{"formula": "Pt", "sg": "P63/mmc", "xc": "DFT-PBE", "atomic volume [Å³/atom]": 15.7, "experiment": "Pt (Fm-3m): volume 15.09 Å³/atom (diffraction)"}
{"formula": "niobium sulfide NbS2", "case": "two-dimensional structure", "xc": "DFT (LDA)", "density of states N(E) averaged over approximately EF ± 0.2 eV [states/eV per atom]": 0.602}